How well do first-principles methods describe zinc-blende BP (F-43m)?

Lattice thermal conductivity at 300 K: calculated: PET-MAD-S 1.6 (machine-learned potential) 452.8 W/(m K); Boltzmann equation in the hybrid HSE06 555.5 W/(m K); PET-OMat-S (machine-learned potential) 409.3 W/(m K); Boltzmann equation in PBEsol 502.3 W/(m K); Boltzmann equation in the hybrid HSE06, by the Boltzmann equation in HSE06 554.7 W/(m K); Boltzmann equation in r2SCAN+rVV10 481.6 W/(m K); PET-OMAD-S (machine-learned potential) 443.7 W/(m K); PBEsol 504.6 W/(m K); Slack's formula on r2SCAN's elastic constants 429.7 W/(m K); PET-OMAD-S+D3(BJ) (machine-learned potential) 475.9 W/(m K); Boltzmann equation in PET-MAD, on a structure that the potential relaxed and DFT didn't, by the Boltzmann equation in a learned potential 451.8 W/(m K); r²SCAN 470 W/(m K); Boltzmann equation in r2SCAN 470 W/(m K) | experiment: 490 W/(m K) (thermal conductivity, 295 K, time-domain thermoreflectance)
Shear modulus: calculated: HSE06 175 GPa; PBE0 176 GPa; r2SCANh 177 GPa; r²SCAN 174 GPa; B3LYP 173 GPa; BLYP 159 GPa; SevenNet-l3i5 (machine-learned potential) 54.54 GPa; MS2 178 GPa; rVV10 160.7 GPa; PBE+D3(BJ) 168.9 GPa; LDA 168.8 GPa; GFN1-xTB (tight binding) 135 GPa; RPBE 158 GPa; PBEsol 163.6 GPa | experiment: 136 GPa; 157 GPa (polycrystal, derived from nanoindentation modulus and X-ray bulk modulus)
Melting point: calculated: r²SCAN 2501 K | experiment: 2530 °C, or 2803 K
LO phonon: calculated: B3LYP 822 cm⁻¹; r2SCAN+D4 832 cm⁻¹; HSEsol 855 cm⁻¹; PBE0 851 cm⁻¹; r²SCAN 821 cm⁻¹; BLYP 778 cm⁻¹; r2SCAN+D3 834 cm⁻¹; revPBE 797 cm⁻¹; LDA 829 cm⁻¹; r2SCAN0 857 cm⁻¹; PBE 805 cm⁻¹; HSE06 847 cm⁻¹; PBEsol 817 cm⁻¹; revPBE+D3 845 cm⁻¹ | experiment: 25 THz, or 834 cm⁻¹; 829 cm⁻¹ (zincblende); 828.9 cm⁻¹ (zincblende, 298 K, Raman scattering)
Electronic dielectric constant: calculated: an independent-particle absorption spectrum (r2SCAN, shifted to HSE06's gap), by independent particles 8.02; r2SCAN, on the r2SCAN+rVV10 structure 8.74; RPBE 9.14; PBEsol 9.306; r²SCAN 8.74; r2SCAN, on the structure from r2SCAN 8.74; PBE0 8.26; HSE06 8.35; r2SCAN with independent particles and HSE06's gap, on the r2SCAN structure 8.02; revPBE 9.15; PBE 9.159; r2SCANh 8.42; LDA 9.178; PBE+D3(BJ) 9.149 | experiment: 7.8 (300 K); 8.6 (zincblende); 8.2 (zinc-blende)
Poisson's ratio: calculated: HSE06 0.123; PBE+D3 0.125; LAK 0.101; PBEsol+D3 0.131; r²SCAN 0.117; PBE 0.124; BEEF-vdW 0.119; LDA 0.136; SCAN 0.12; PBEsol 0.135; revPBE+D3 0.123; SevenNet-l3i5 (machine-learned potential) 0.325; PBE0 0.123; rev-vdW-DF2 0.128 | experiment: 0.19; 0.15 (polycrystal, derived from nanoindentation modulus and X-ray bulk modulus)